Q: What does MACE-MPA-0 (machine-learned potential) give for Co2AgCu2 (R-3m)?
A: The lowest optical phonon frequency at Γ (imaginary shown as negative) is 51.71 cm-1.

Q: What does PBE+D3(BJ) give for Ta2WMoSe8 (tantalum tungsten molybdenum selenide) (Pmm2) ((010) biaxial strain, ε = +1.2%)?
A: The lattice parameter a is 3.392 Å, the lattice parameter b is 12.56 Å, the unit-cell edge length c is 5.884 Å, the crystal density is 8.436 g/cm^3, the ⟨dNN⟩ is 2.560 Å and the shortest Ta–X distance (X in the first shell) is 2.580 Å.

Task: estimate the DFT (PBE) result for Ba2FeSnO6 (P4/mmm) (-1.5% uniaxial strain along [001]).
Answer: net magnetic moment μ 0.37 μB/atom

Q: What does DFT (PBEsol) give for GaNbS4 (gallium niobium sulfide) (R-3m)?
A: The V/N is 18.6 Å³/atom.

Q: What does revPBE give for a sheet of GeSSe (on the lattice of SnSSe)?
A: The ionization potential (IP) is 6.33 eV.

Task: estimate the DFT (PBE) result for α-silicon nitride ((0001) biaxial strain, ε = -2.4%).
Answer: computed electronic band gap 5.12 eV
As measured, unstrained Si3N4 (P31c) has an optical gap of 5.6 eV (powder, diffuse reflectance edge).

Task: estimate the DFT (PBE) result for TaNbO5 (tantalum niobium oxide) (Pmm2).
Answer: harmonic average of the effective mass of holes over crystal directions 1.892 m_0

Q: What does PBE+D3(BJ) give for WMoN2Cl2 (P-6m2) (at 5 GPa)?
A: The lattice parameter a is 2.949 Å, the unit-cell edge length c is 10.36 Å, the crystal density is 8.060 g/cm^3, the ⟨dNN⟩ is 2.267 Å and the average Cl-site bond length (13 nearest neighbors) is 2.840 Å.

Task: estimate the HSE06 hybrid DFT result for MgZn2O3 (magnesium zinc oxide) (P3m1) (P3m1-ordered, unlike-pair fraction 33%).
Answer: computed min. direct gap 3.009 eV
In experiments on MgZn2O3 (alloy, P63mc), the band gap is 3.99 eV (film, optical transmission).

Q: What does vdW-DF-C09 give for K2TaNbO6 (potassium tantalum niobium oxide) (P4mm) ((001) biaxial strain, ε = +1%)?
A: The computed electronic band gap is 1.41 eV.
In the lab, unstrained KTa0.5Nb0.5O3 (alloy) shows a band gap of 3.6 eV.

Q: What does GW (G0W0@PBE) give for 2H-silicon carbide?
A: The computed electronic band gap is 3.08 eV.
When it is measured, the band gap is 3.2 eV (2H).

Q: What does DFT (PBEsol) give for manganese telluride (MnTe) (Cmc21)?
A: The crystal density is 5.244 g/cm^3, the ⟨dNN⟩ is 2.651 Å, the lattice parameter a is 4.371 Å, the lattice parameter b is 7.365 Å, the unit-cell edge length c is 7.182 Å and the average Te-site bond length (4 nearest neighbors) is 2.659 Å.
When MnTe (hexagonal, P63/mmc) is measured, the density is 6 g/cm³ (298 K).

Q: What does PBE+U give for Sr2Cu2VO5 (Immm)?
A: The largest single-site spin moment (m_max) is 1.640 μ_B.

Q: What does DFT (PBEsol) give for In2Ga2AlP5 (indium gallium aluminum phosphide) (Cm) ((010) biaxial strain, ε = +1%)?
A: The maximum distance from P to its first-shell neighbors is 2.564 Å and the strain along the (010) plane normal is -0.611 %.

Q: What does DFT (PBEsol) give for Sn2HfTiO6 (tin hafnium titanium oxide) (I4mm)?
A: The lowest optical phonon frequency at Γ (imaginary shown as negative) is -80.13 cm-1, the average high-frequency dielectric constant is 7.000, the direction-averaged n(0) is 2.646 and the Δn (ne − no) is -0.055.

Task: estimate the PET-OMat-S (machine-learned potential) result for YNiBi intermetallic (F-43m) (lattice fixed to that of YPtBi) (remark: without LO-TO splitting).
Answer: highest Γ-point phonon frequency 135 cm-1